## Ca5Si3 in Fmmm
DFT (r2SCAN) results
remark: doubtful
average DOS within approximately ±0.4 eV of the Fermi level: 0.320 states/eV per atom

## AlBN2 in Pmc21
DFT-PBE results
remark: doubtful: it includes the strain energy of another functional's geometry
heat of formation: -1.1 eV/atom

## ordered SnS1.5Se0.5 in P3m1, neutral S vacancy (site 5 of 6), 36-atom cell, from the pure elements
PBE+D3(BJ) results
E_form: 1.5 eV

## WP2 in Cmc2_1
PET-MAD-S 1.6 (machine-learned potential) results
mean atomic volume: 15 Å³ per atom
lab value: volume = 14.64 Å³/atom (diffraction)

## (110) MgO surface in Fm-3m, 7.5 Å film
PET-OMAD-S (machine-learned potential) results
E_surf: 2.3 J/m^2
lab value: MgO (Fm-3m): mean surface energy = 1 J/m² (298 K)

## SiGe5N8 in I-4, neutral Si-on-Ge antisite (site 2 of 2), 28-atom cell, from the pure elements
SevenNet-l3i5 (machine-learned potential) results
E_form: -2.4 eV

## AlGa2As3 in Pm
DFT-PBEsol results
harmonic average of the effective mass of holes over crystal directions: 0.121 m_0

## (110) ordered Hf0.5Ti0.5N surface in P4/mmm, 6.5 Å film
PET-OMAD-S (machine-learned potential) results
E_surf: 1.3 J/m^2

## NbTaN in P3m1
DFT-PBEsol results
cell length a: 3.098 Å
unit-cell edge length c: 4.806 Å

## (010) SbPO4 surface in P2_1/m, 18.2 Å film
DFT-PBEsol results
CBM depth below vacuum: 3.2 eV

## (110) B2 CsI surface, 12.7 Å film
rSCAN results
remark: doubtful: it includes the strain energy of another functional's geometry
E_surf: 0.1 J/m^2

## Cd3Zn3Se3TeS2 in Cm
DFT-PBE results
harmonic average of the effective mass of holes over crystal directions: 0.266 m_0